In2GaP2Sb (P3m1), neutral P vacancy (next to 1 Ga and 3 In), 24-atom cell, from the pure elements
functional: PBEsol
formation energy E_f: 2.02 eV

WVS4 (P-6m2), Ta substituting for W, 1 in 4
functional: vdW-DF-C09
density of states within about 0.4 eV of the Fermi energy: 0.426 states/eV per atom
electron spin polarization in an energy window around EF: -15.25 %
M_tot per cell: 2.897 μ_B
highest spin magnetic moment among all atomic sites: 0.747 μ_B

Ga3SbS4 (I4/mmm), neutral S-on-Ga antisite (site 1 of 2), 32-atom cell
functional: PBE
density of states within about 0.4 eV of the Fermi energy: 0.360 states/eV per atom

Bi₂InSb₂Sc₃Te₁₂, two-dimensional crystal
functional: PBE
E_f: -0.56 eV/atom

N₄Nb₃Ta (Imm2)
functional: PBEsol
density of states within about 0.2 eV of the Fermi energy: 0.197 states/eV per atom

β-N₄Si₃, O_N (site 1 of 2), on 1 of 16 sublattice sites
functional: PBEsol
energy of substitution: 1.09 eV

La3CuGeSe7 (P63), neutral Ge-on-Se antisite (site 2 of 3), 24-atom cell, from the pure elements
functional: PBE
formation energy E_f: 3.67 eV

Pb₃SeTe₂ (I4/mmm), (110)-oriented surface, film thickness 12.7 Å
functional: PBEsol
surface formation energy: 0.20 J m⁻²

baddeleyite-type HfO₂, (001)-oriented surface, film thickness 7.9 Å
functional: LDA
remark: doubtful: it includes the strain energy of another functional's geometry
surface formation energy: 1.91 J m⁻²

InN₅Sc₃Y (Cm)
functional: r2SCAN
remark: doubtful: it includes the strain energy of another functional's geometry
E_f: -1.68 eV/atom

wulfenite (PbMoO4) (I41/a)
functional: PBE
average volume per atom: 15.6 Å^3/atom
lab value: volume = 14.88 Å³/atom (diffraction)

AlB₂N₃ (Cmc2₁), Vac_Al (q = 0), 48-site supercell
functional: PBE
M_tot per cell: 1 μ_B
highest spin magnetic moment among all atomic sites: 0.334 μ_B

NbO₈TaY₂ (P2), Nb_Y (q = 0) (site 2 of 2), 24-site supercell, all Δμ = 0 relative to the elemental phases
functional: PBE
formation energy E_f: 5.37 eV

alpha-Ti (P63/mmc), neutral O interstitial, 36-atom cell, from the pure elements
functional: MACE-MPA-0 (machine-learned potential)
formation energy E_f: -5.76 eV

GeSi (P3m1), Al_Si, on 1 of 18 sublattice sites
functional: revTPSS
remark: doubtful: it includes the strain energy of another functional's geometry
energy of substitution: 0.30 eV

GeO₈Si₃ (P2/m), Vac_Si (q = 0) (site 2 of 2), 48-site supercell, all Δμ = 0 relative to the elemental phases
functional: r2SCAN
remark: doubtful: it includes the strain energy of another functional's geometry
formation energy E_f: 15.26 eV

AlN (F4̄3m), (110)-oriented surface, film thickness 6.2 Å
functional: PBE0@PBE
calculated minimum direct band gap: 4.712 eV
lab value: AlN (F-43m): smallest direct gap = 5.93 eV (film, spectroscopic ellipsometry)

C₂NbZr (R3̄m), (112̄0)-oriented surface, film thickness 6.5 Å
functional: PBE
workfunction: 3.52 eV

Mg3Pt2Al (Fd-3m), Cu substituting for Pt, 1 in 8
functional: PBEsol
density of states within about 0.4 eV of the Fermi energy: 0.365 states/eV per atom

AuCo (P4/mmm), (110)-oriented surface, film thickness 5.9 Å
functional: r2SCAN
workfunction: 4.91 eV

Ga3PAs2 (P3m1), neutral P-on-Ga antisite (site 3 of 6), 36-atom cell, from the pure elements
functional: PBEsol
formation energy E_f: 2.45 eV

alpha-MgCl2 (R-3m), sheet, 3 layers
functional: WC
electron band mass: 0.36 m_e

δ-Al₃Ni₂, Vac_Al (q = 0) (6-fold site), supercell of 30 atoms, under aluminum-rich conditions
functional: PBEsol
remark: doubtful
formation energy E_f: 3.21 eV

Al₄Bi₂LaO₁₂Sc (P4̄2m)
functional: PBEsol
crystal density: 7.190 g/cc
average distance from each atom to its closest neighbor: 1.983 Å
lattice constant a: 5.255 Å
c-axis lattice parameter: 7.542 Å
mean bond length at the La site for 12-fold coordination: 2.668 Å
mean bond length at the Sc site for 12-fold coordination: 2.601 Å

LiNbO₃, (101̄1) thin film, thickness of about 9 Å, with substitution of the outermost O by Se
functional: HSE06@PBE
ionisation energy: 7.25 eV

CdSb (Pbca), (001) surface, 4.3 Å film
functional: r2SCAN
calculated minimum direct band gap: 1.408 eV

Ag₆I₈LiNa (F4̄3m)
functional: GFN1-xTB (tight binding)
B0: 35 GPa

sillimanite (Al₂O₅Si), Sn_Al (4-fold site), on 1 of 8 sublattice sites
functional: PBEsol
M_tot per cell: 1 μ_B
highest spin magnetic moment among all atomic sites: 0.304 μ_B

BiLi₉Sb₂ (Immm)
functional: PBE
average volume per atom: 18.4 Å^3/atom

ilmenite-type MgO₃Sn (R3̄), (0001)-oriented surface, film thickness 4.7 Å
functional: revPBE+D3(BJ)
remark: doubtful: it includes the strain energy of another functional's geometry
surface formation energy: 1.52 J m⁻²

Cd₃Mg₂O₆Zn (Cm)
functional: mBJ
calculated largest energy gap near the Fermi level: 1.935 eV
calculated E_gap (HOMO-LUMO): 1.935 eV

LaLi₅Si₄ (P4/m)
functional: PBEsol
average volume per atom: 16.9 Å^3/atom